Computed values

crystal; space group; case; observed; theory; result
HfO2; Pca21; -; HfO2 (phase not stated): density = 10.2 g/cm³; r2SCAN; "lattice parameter a 5.222 Å; b 5.008 Å; cell parameter along the c axis 5.036 Å; ρ_calc 10.61 g/cc; mean distance to the closest neighbouring atom 2.052 Å; shortest interatomic distance d_min 2.025 Å"
SnGe4Si; P3m1; Sb substituting for Si, 1 in 4; -; PBE; "lattice parameter a 4.209 Å; cell parameter along the c axis 10.21 Å; ⟨dNN⟩ (dopant site, 4-fold coordination) 2.722 Å; relative change in volume per atom 3.316 %"
SrHg; Pm-3m; point defect Ga_Hg, 1 out of 16; -; r2SCAN; "lattice parameter a 3.962 Å; ⟨dNN⟩ (dopant site, 8-fold coordination) 3.400 Å; relative change in volume per atom -0.320 %"
ZrTiInC; P-6m2; vanadium at the titanium position, 25% V doping; -; PBEsol; "lattice parameter a 3.211 Å; cell parameter along the c axis 14.39 Å; ⟨dNN⟩ (dopant site, 3-fold coordination) 2.081 Å; relative change in volume per atom -1.392 %"
TiNbC2; P4/mmm; -; -; PBEsol; "lattice parameter a 3.100 Å; cell parameter along the c axis 4.367 Å; ρ_calc 6.521 g/cc; mean distance to the closest neighbouring atom 2.184 Å; average distance from C to its 6 nearest neighbors 2.189 Å"
ZnSiSb2; R3m; Ag substituting for Zn, 1 in 7; -; PBE+D3(BJ); "lattice parameter a 4.272 Å; cell parameter along the c axis 20.96 Å; ⟨dNN⟩ (dopant site, 4-fold coordination) 2.637 Å; relative change in volume per atom 0.614 %"
GaAlN2; R3m; point defect Sn_Ga, 1 out of 7; -; PBE; "lattice parameter a 3.193 Å; cell parameter along the c axis 15.70 Å; ⟨dNN⟩ (dopant site, 4-fold coordination) 2.112 Å; relative change in volume per atom 3.151 %"
Ti3MoSe4Te4; P3m1; -; -; rev-vdW-DF2; "lattice parameter a 3.541 Å; cell parameter along the c axis 26.70 Å"
MoW3; I4/mmm; at a (001) biaxial strain of +1%; -; PBEsol; "lattice parameter a 4.494 Å; cell parameter along the c axis 6.244 Å"
MnP-type NiSi; Pnma; point defect Ga_Si, 6.25% Ga doping, -0.5% biaxial strain in the (001) plane; -; PBEsol; "lattice parameter a 5.113 Å; b 3.299 Å; cell parameter along the c axis 5.603 Å; ⟨dNN⟩ (dopant site, 8-fold coordination) 2.463 Å; relative change in volume per atom 0.494 %"
Nb4C3N; P-6m2; point defect W_Nb (next to 6 C), 25% W doping; -; r2SCAN; "lattice parameter a 5.985 Å; cell parameter along the c axis 2.858 Å; ⟨dNN⟩ (dopant site, 6-fold coordination) 2.211 Å; relative change in volume per atom -2.647 %"
Bi2O2Se; I4/mmm; -; a = 3.88, c = 12.16 Å (tetragonal layered); PBEsol; "lattice parameter a 3.873 Å; cell parameter along the c axis 12.15 Å; ρ_calc 9.639 g/cc; mean distance to the closest neighbouring atom 2.503 Å; average distance from Se to its 20 nearest neighbors 3.520 Å"